DFT results

Bi4AsO4Br (C2/m) ([100] axis strained uniaxially by -1%) was studied in DFT (PBE) (remark: doubtful: the gap is so narrow that the bands may be crossed or inverted), where its theoretical band gap Eg equals 0.13 eV.

Measurements on unstrained Bi2Te2S (R-3m) find a band gap of 0.22 eV (polycrystal, from the Seebeck coefficient against temperature). Within DFT (r2SCAN), Bi2Te2S (R-3m) (+1.6% (0001) biaxial strain, out-of-plane dimension fixed) is found to have a theoretical band gap Eg of 0.28 eV.

Within PBE+D3, cadmium oxyorthosilicate (Cd3SiO5) (P4/nmm) (ε_biax = +1% in the (001) plane) is found to have a theoretical band gap Eg of 1.01 eV.

Within DFT (PBE), ordered AlP0.75As0.25 (Cm) ([010] axis strained uniaxially by -2.4%) is found to have a theoretical band gap Eg of 1.26 eV.

As measured, unstrained InSb (ZnS type, F-43m) has a band gap of 0.17 eV (298 K). Within hybrid DFT (HSE06), zincblende indium monoantimonide (F-43m) ([111] axis strained uniaxially by -0.5%) (remark: doubtful: the gap is so narrow that the bands may be crossed or inverted) is found to have a theoretical band gap Eg of 0.08 eV.

KMgHBr2 (Pmmm) was studied in DFT (PBEsol), where its theoretical band gap Eg equals 3.94 eV.

When unstrained AgAlO2 (orthorhombic β, Pna21) is measured, the band gap is 2.95 eV. AgAlO2 (P63/mmc) (+1% biaxial strain in the (0001) plane) was studied in HSE06@PBE, where its theoretical band gap Eg equals 2.88 eV.

PdNi (P-6m2) (ε_biax = -1.5% in the (10-10) plane) was studied in DFT (PBE), where its theoretical band gap Eg equals 0.00 eV.

Within DFT (r2SCAN), NbPBr (P-6m2) is found to have a theoretical band gap Eg of 0.00 eV.

Within WC, PbZnSSe (P4/mmm) is found to have a theoretical band gap Eg of 0.00 eV.

Experiment gives SnO2 (P42/mnm) a band gap of 3.6 eV (0 K). Within rSCAN, fluorite-type tin(IV) oxide (Fm-3m) is found to have a theoretical band gap Eg of 0.77 eV.

MnFe2NiGe2 (P3m1) was studied in DFT (PBEsol), where its theoretical band gap Eg equals 0.00 eV.